Within DFT (LDA), aluminium tetraoxycarbide (Cmc2_1) is found to have a formation energy from the elements of -2.6 eV per atom. Measurements on it find a formation enthalpy of -2303 kJ/mol (powder, 298.15 K, vapour pressure measurements).
Within vdW-DF3-opt2, AuAgSn (Imm2) (remark: doubtful: it includes the strain energy of another functional's geometry) is found to have a formation energy from the elements of -0.1 eV per atom.
Within MACE-MPA-0+D3(BJ) (machine-learned potential), K2LuGaO4 (P2/m) is found to have a formation energy from the elements of -2.5 eV per atom.
PdSnSeS2 (C2/m) was studied in revTPSS (remark: doubtful: it includes the strain energy of another functional's geometry), where its formation energy from the elements equals -0.3 eV per atom.
LiAlC (F-43m) was studied in SCAN, where its formation energy from the elements equals -0.2 eV per atom.
Ga2Si2O7 (C2/m) was studied in hybrid DFT (HSE06), where its formation energy from the elements equals -2.4 eV per atom.
Within DFT-PBEsol, TlIn4Br5 (Immm) is found to have a formation energy from the elements of -0.7 eV per atom.
Hf2Ta3N4 (P-3m1) was studied in OFR2, where its formation energy from the elements equals -1.4 eV per atom.
Li7O2I3 (I4/mmm) was studied in DFT-PBEsol, where its formation energy from the elements equals -1.6 eV per atom.
Si4GeSn3 (P-43m) was studied in SCAN (remark: doubtful: it includes the strain energy of another functional's geometry), where its formation energy from the elements equals 0.2 eV per atom.
Within r2SCAN+D3(BJ), Cs2PbCl4Br2 (I4/mmm) (remark: doubtful: it includes the strain energy of another functional's geometry) is found to have a formation energy from the elements of -1.6 eV per atom.
GaAlNP (P-4m2) was studied in DFT (r2SCAN), where its formation energy from the elements equals -0.6 eV per atom.
Mg3Rh2Au (Cmmm) was studied in DFT (r2SCAN), where its formation energy from the elements equals -0.6 eV per atom.
Within r2SCAN+SOC, CaZr2Pt2 (I4/mmm) is found to have a formation energy from the elements of -0.9 eV per atom.
ZnHgTeSe (Cm) was studied in DFT-PBEsol, where its formation energy from the elements equals -0.3 eV per atom.
Within OFR2, WMoSn (I4/mmm) is found to have a formation energy from the elements of 0.0 eV per atom.
Within hybrid DFT (HSE06), SnPbGeSi (I212121) (remark: doubtful: it includes the strain energy of another functional's geometry) is found to have a formation energy from the elements of 0.2 eV per atom.
TiNbRu2 (Cmcm) was studied in PET-OMat-S (machine-learned potential), where its formation energy from the elements equals -0.4 eV per atom.
InPdAu6 (I4/mmm) was studied in LAK (remark: doubtful: it includes the strain energy of another functional's geometry), where its formation energy from the elements equals -0.1 eV per atom.
RbIrS2 (R-3m) was studied in DFT-PBEsol, where its formation energy from the elements equals -0.8 eV per atom.
Within SevenNet-0 (machine-learned potential), Ba2SrGa2AsP3 (Cm) is found to have a formation energy from the elements of -0.9 eV per atom.
In5GaAs2Sb4 (C2) was studied in DFT (r2SCAN), where its formation energy from the elements equals -0.3 eV per atom.
Nb2Pb (I4/mmm) was studied in SevenNet-0 (machine-learned potential), where its formation energy from the elements equals 0.2 eV per atom.
Within MS-B86bl, LiSO3F (C2/m) (remark: doubtful: it includes the strain energy of another functional's geometry) is found to have a formation energy from the elements of -1.7 eV per atom.
Sn2Pt2S6TeSe (Cm) was studied in rVV10, where its formation energy from the elements equals -0.4 eV per atom.
Within OFR2, NbPt (Amm2) is found to have a formation energy from the elements of -0.5 eV per atom.
Within PET-OMat-S (machine-learned potential), TiNiSi2 (P4/nmm) is found to have a formation energy from the elements of -0.6 eV per atom.
Nb6ReAl (Pm-3) was studied in DFT-PBEsol, where its formation energy from the elements equals -0.2 eV per atom.
Within PET-OMat-S (machine-learned potential), Ce4Mn4SiGe3 (I4mm) is found to have a formation energy from the elements of -0.5 eV per atom.
Within optB88-vdW, CaZnSn (P63/mmc) is found to have a formation energy from the elements of -0.6 eV per atom.
Within optB88-vdW, tin monotelluride (P3m1) is found to have a formation energy from the elements of -0.3 eV per atom. Experiment gives SnTe (NaCl structure (B1), Fm-3m) a formation enthalpy of -61.2 kJ/mol (298 K).
Within r2SCAN+D3(BJ), CsRbYInO4 (P2/m) is found to have a formation energy from the elements of -2.3 eV per atom.